Calculated properties

Within PET-OMat-S (machine-learned potential), MgBe3SeTe3 (space group No. 160) (-2.4% uniaxial strain along [0001]) (remark: without LO-TO splitting) is found to have a top zone-centre optical mode of 544 cm^-1.
NaCsS (space group No. 194) was studied in r²SCAN, where its volume per atom equals 32.3 Å³ per atom. Measurements on NaCsS (P4/nmm) find a volume of 30.43 Å³/atom (diffraction).
Within PBEsol+SOC, Nb2CuO6 (space group No. 2) (remark: not the ground state) is found to have a largest local spin magnetic moment μ_spin of 0.588 Bohr magnetons and a largest magnitude of the atomic orbital moment μ_L of 0.044 Bohr magnetons.
BaGeF4 (space group No. 38) was studied in r²SCAN, where its wavenumber of the lowest-lying optical phonon at the Brillouin zone centre (negative if imaginary) equals 59.41 cm^-1, its orientationally averaged electronic relative permittivity ε_r,∞ equals 2.509 and its orientationally averaged refractive index in the long-wavelength limit equals 1.584.
LuKSe2 (space group No. 164) (+1% biaxial strain in the (10-10) plane) was studied in r²SCAN, where its theoretical smallest direct gap equals 2.853 eV.
Within sX-LDA, Sn3S4Te2 (space group No. 156) is found to have a theoretical bandgap energy of 0.00 eV.
Within LDA, Sn2ZnZr (space group No. 123) (on the lattice of ZrZnAl2) is found to have an electronic density of states near the Fermi level (within about 0.2 eV) of 0.459 states/eV per atom and a mean Fermi velocity ⟨v_F⟩ of 7.008 10⁵ m/s.
AlSc2F9 (space group No. 164) (-2.4% biaxial strain in the (0001) plane) was studied in r²SCAN, where its lattice strain Δd/d_0 of the (0001) planes equals 3.047 %.
BaCu3O4 (space group Cmmm) (+3% biaxial strain in the (010) plane) was studied in PBEsol+D3(BJ), where its electronic density of states near the Fermi level (within about 0.2 eV) equals 0.345 states/eV per atom, its spin polarization ratio near the Fermi energy equals -0.16 % and its largest local spin magnetic moment μ_spin equals 0.199 Bohr magnetons.
Within r²SCAN, InAl3N2As2 (space group P3m1) (at 10 GPa) is found to have a volume per atom of 16.1 Å³ per atom.
Au3Ni (space group No. 123) was studied in HSE06, where its electronic density of states near the Fermi level (within about 0.2 eV) equals 0.320 states/eV per atom.
Within PBEsol, CuPt2Sc (space group No. 139) is found to have a bulk resistivity at room temperature of 8.5 uOhm cm.
Within HSE06, AlIrFeTa (space group No. 216) is found to have a magnetic moment per atom of 0.25 μ_B/atom.
Within v2-sregTM, Hf4S3Se3Te2 (space group No. 156) is found to have a theoretical bandgap energy of 0.00 eV.
Within HSE06, GaKGeS4 (space group No. 82) is found to have a volume per atom of 26.3 Å³ per atom.
Within LAK, BiZnCaBaAs (space group No. 36) (remark: doubtful: it includes the strain energy of another functional's geometry) is found to have an energy of mixing ΔE_mix (reference states: BaCaZnBi2 and BaCaZnAs2, both in space group Cmc21) of 34.59 meV atom⁻¹.
Zn3VNb2Ti6 (space group No. 65) (+2.4% biaxial strain in the (001) plane, other dimensions held) was studied in r²SCAN, where its wavenumber of the lowest-lying optical phonon at the Brillouin zone centre (negative if imaginary) equals 37.29 cm^-1.
Within revTPSS, MnW3 (space group No. 225) (remark: doubtful) is found to have a mean Fermi velocity ⟨v_F⟩ of 3.223 10⁵ m/s.
Within HSE06, In2Cu2Co2TiZr (space group No. 115) is found to have an electronic density of states near the Fermi level (within about 0.2 eV) of 0.696 states/eV per atom.
WCrMo8 (space group No. 2) was studied in BEEF-vdW, where its volume per atom equals 15.5 Å³ per atom.
Within r²SCAN, Ni6PtPd2Mn3 (space group No. 12) is found to have an electronic density of states near the Fermi level (within about 0.4 eV) of 0.636 states/eV per atom, a spin polarization ratio near the Fermi energy of -37.05 %, a highest Γ-point phonon frequency of the simulation cell of 277.6 cm^-1, a largest local spin magnetic moment μ_spin of 3.859 Bohr magnetons and an energy of mixing ΔE_mix (reference states: MnPtNi2 and MnPdNi2, both in space group P4/mmm) of -1.976 meV atom⁻¹.
Within GFN1-xTB (tight binding), Pt2Mo2Se7Te (space group No. 156) is found to have a wavenumber of the lowest-lying optical phonon at the Brillouin zone centre (negative if imaginary) of -29.68 cm^-1.
In7P2As3Sb2 (space group No. 160) (-2.25% uniaxial strain along [1-100], other dimensions held) was studied in PET-OMat-S (machine-learned potential) (remark: without LO-TO splitting), where its top zone-centre optical mode equals 298 cm^-1.
Zn5S3SeTe (space group No. 160) was studied in PET-OMat-S (machine-learned potential), where its C44 equals 23.85 GPa, its Poisson's ratio (Voigt–Reuss–Hill average) equals 0.295, its polycrystalline longitudinal sound velocity equals 4.521 km s⁻¹, its transverse sound velocity v_t of the polycrystalline aggregate equals 2.439 km s⁻¹ and its Θ_D (elastic) equals 286.5 K.